Simulation summary

Q: What does DFT (LDA) give for CsAgPo (P4/nmm) (+1% (001) biaxial strain) (remark: without LO-TO splitting)?
A: The highest phonon wavenumber at q = 0 (without LO–TO splitting) is 98 1/cm.

Q: What does DFT-r2SCAN give for Ti2GaC (R-3m)?
A: The near-Fermi-level density of states (DOS, window half-width ≈ 0.2 eV) is 0.314 states/eV per atom, the mean carrier speed at the Fermi energy is 4.700 10⁵ m/s, the direction-averaged ω_p is 4.032 eV, the basal-plane Drude plasma energy ħω_p is 4.592 eV, the Drude plasma frequency for light polarized along c is 2.566 eV and the (ρλ)_avg over directions is 15.90 10⁻¹⁶ Ω m².

Task: estimate the DFT (LDA) result for As5P3 (P3m1) (remark: doubtful: it includes the strain energy of another functional's geometry).
Answer: mixing energy relative to P and As in the P-3m1 structure 30.32 meV/atom

Task: estimate the DFT-r2SCAN result for V3Mo3Au2 (R32).
Answer: lowest zone-center optical phonon frequency (negative if imaginary) 85.32 1/cm

Q: What does DFT-PBEsol give for orthorhombic lanthanum gallium oxide?
A: The maximum zone-centre phonon frequency ω_max of the modelled cell is 681.5 1/cm.

Q: What does HSE06+D3(BJ) give for Al2S3 (dialuminum trisulfide) (C2/m) (under biaxial strain of -3% in the (001) plane, other dimensions fixed) (remark: without LO-TO splitting)?
A: The highest phonon wavenumber at q = 0 (without LO–TO splitting) is 590 1/cm.

Task: estimate the AM05 result for Rb2YbCl4 (I4/mmm).
Answer: effective mass of electrons 0.43 m_0

Q: What does DFT-HSE06 give for BeZn2Se3 (Imm2) (on the lattice of BeZn2S3)?
A: The calculated energy gap is 3.20 eV.

Task: estimate the DFT-HSE06 result for In4N2PBi (P3m1).
Answer: lowest zone-center optical phonon frequency (negative if imaginary) 13.52 1/cm

Task: estimate the DFT-PBEsol result for perovskite gadolinium scandium oxide (uniaxially strained by +3% along [100]) (remark: without LO-TO splitting).
Answer: highest phonon wavenumber at q = 0 (without LO–TO splitting) 639 1/cm
When unstrained GdScO3 (Pnma) is measured, the highest zone-centre phonon is 669 cm⁻¹ (single crystal, polarized Raman scattering at room temperature).

Q: What does AM05 give for LaCoAl5 (P4/mmm)?
A: The volume is 18.1 A^3/atom.

Q: What does DFT-PBEsol give for Na3InP2 (Ibam) (-3% (001) biaxial strain)?
A: The lowest zone-center optical phonon frequency (negative if imaginary) is 20.70 1/cm.

Q: What does PET-OMat-S (machine-learned potential) give for double perovskite strontium aluminum tantalate (uniaxially strained by +2.4% along [001])?
A: The volume is 12.3 A^3/atom.

Q: What does DFT-HSE06 give for Ag2SiS3 (Cmc21)?
A: The calculated minimum vertical band gap is 2.814 eV.

Q: What does DFT-r2SCAN give for Zn3N2 (trizinc dinitride) (R-3c)?
A: The volume is 11.2 A^3/atom.

Q: What does EAM (force field) give for Pd4Cu (I4/mmm)?
A: The lowest zone-center optical phonon frequency (negative if imaginary) is 80.40 1/cm.

Q: What does PET-OMat-S (machine-learned potential) give for BaCaN4 (C2) (under biaxial strain of -3% in the (001) plane, other dimensions fixed)?
A: The lowest zone-center optical phonon frequency (negative if imaginary) is 122.7 1/cm.

Task: estimate the DFT-r2SCAN result for Cd4Zn2Se2Te3S (P1).
Answer: ΔE_f -0.67 eV/atom

Task: estimate the DFT (LDA) result for MnGa4 (Im-3m) (under biaxial strain of +2% in the (111) plane, other dimensions fixed).
Answer: calculated energy gap 0.00 eV
Experiment gives unstrained MnGa4 (Im-3m) a band gap of 0 eV (a metal, no gap).

Task: estimate the DFT-PBEsol result for ZnTe (zinc telluride) (P63mc).
Answer: calculated energy gap 1.24 eV
Experiment gives ZnTe (F-43m) a band gap of 2.2 eV (approximate).

Q: What does DFT-r2SCAN give for KIrS2 (R3m) (uniaxially strained by +3% along [0001])?
A: The calculated energy gap is 1.48 eV.

Q: What does r2SCAN+D3(BJ) give for InGaSSe (P63mc)?
A: The volume is 25.4 A^3/atom.

Q: What does rVV10 give for ZrGeS3Se (Cmc21)?
A: The effective mass of electrons is 0.56 m_0.

Q: What does DFT-HSE06 give for MnInAl2 (I4/mmm)?
A: The near-Fermi-level density of states (DOS, window half-width ≈ 0.2 eV) is 0.398 states/eV per atom, the spin polarisation of the electronic states near the Fermi level is -22.68 %, the G_H is 29.53 GPa, the polycrystalline Young's modulus (Hill) is 76.74 GPa, the C11 is 117.1 GPa and the C12 is 45.48 GPa.